DFT results

With HSE06@PBE, we obtain for the (10-10) surface of Ga5AlN6 [P31m] (9.6 Å film) a theoretical direct band gap of 3.151 eV. Calculations on the monoclinic ordered Sr$_{0.5}$Ca$_{0.5}$Cd$_{2}$Sb$_{2}$(010) surface [C2/m] (slab thickness = 4.7 Å) with DFT (r2SCAN) yield a theoretical direct band gap of 1.665 eV. With PBE+D3, we obtain for a sheet of monoclinic ordered SnSe$_{0.75}$S$_{1.25}$ [Cm] (2L) a theoretical direct band gap of 1.001 eV. Measurements on bulk SnSe0.75S1.25 (alloy, P-3m1) find an optical gap of 1.71 eV (300 K, piezoreflectance). Calculations on rhombohedral BiLi$_{2}$NbO$_{6}$ [R$\bar{3}$] with DFT-PBEsol yield a theoretical direct band gap of 1.777 eV.